Ti2V2C3 [I4/mmm, no. 139]
functional: PET-OMat-S (machine-learned potential)
bulk modulus: 232 GPa

In2Al4As3PSb2 [C2]
functional: PET-MAD-S 1.6 (machine-learned potential)
bulk modulus: 60 GPa

CaSb [P63/mmc, no. 194]
functional: PBEsol
bulk modulus: 41 GPa

Sr3SeTe2 [Immm, no. 71]
functional: PBEsol
bulk modulus: 38 GPa

titanium trialuminide (TiAl3) [Pmmm, no. 47]
functional: PET-OMAD-S (machine-learned potential)
bulk modulus: 96 GPa
lab value: TiAl3 (I4/mmm): bulk modulus 97 GPa (ultrasonic pulse echo)

NbAu4 [I4/m, no. 87]
functional: PET-OMat-S (machine-learned potential)
bulk modulus: 148 GPa

Ag2Al2SeS3 [C2]
functional: PET-OMAD-S (machine-learned potential)
bulk modulus: 67 GPa

SrLuPt2Ga2 [P-3m1, no. 164]
functional: PBEsol
bulk modulus: 84 GPa

CSi7 [Pmm2, no. 25]
functional: PBEsol
bulk modulus: 106 GPa

LaPtP [P-6m2, no. 187]
functional: HSE06
bulk modulus: 124 GPa

Fe6Co4NiPd [C2/m, no. 12]
functional: r2SCAN
remark: doubtful: it relaxed to a cell whose proportions differ from the given one's by over 8%
bulk modulus: 193 GPa

MgZnCd2Te4 [Pm, no. 6]
functional: PBEsol
bulk modulus: 42 GPa

LaScCu2 [Fm-3m, no. 225]
functional: PET-OMAD-S (machine-learned potential)
bulk modulus: 72 GPa

Tl2NiBr5 [I4mm, no. 107]
functional: SevenNet-l3i5 (machine-learned potential)
remark: doubtful: it relaxed to a cell whose proportions differ from the given one's by over 8%
bulk modulus: 13 GPa

Ba2PdH4 [I4/mmm, no. 139]
functional: HSE06
bulk modulus: 31 GPa

SrGeP2 [I-42d, no. 122]
functional: PBEsol
bulk modulus: 52 GPa

CsKNa2S2 [P4mm, no. 99]
functional: PET-OMat-S (machine-learned potential)
bulk modulus: 21 GPa

HfZrSn2Se8 [P-1]
functional: rVV10
bulk modulus: 35 GPa

BaCuIn [P-6m2, no. 187]
functional: LDA
bulk modulus: 45 GPa

Cd5Zn3Se4Te4 [R3m, no. 160]
functional: MACE-MPA-0 (machine-learned potential)
bulk modulus: 41 GPa

Cd2Hg2ZnSe5 [Imm2]
functional: PBEsol
bulk modulus: 54 GPa

TaZr2 [P6/mmm]
functional: SOGGA
bulk modulus: 132 GPa

Ge4S2SeTe [Cm, no. 8]
functional: r2SCAN
remark: doubtful: it relaxed to a cell whose proportions differ from the given one's by over 8%
bulk modulus: 27 GPa

MnRuRhGe [F-43m, no. 216]
functional: MACE-MPA-0 (machine-learned potential)
bulk modulus: 233 GPa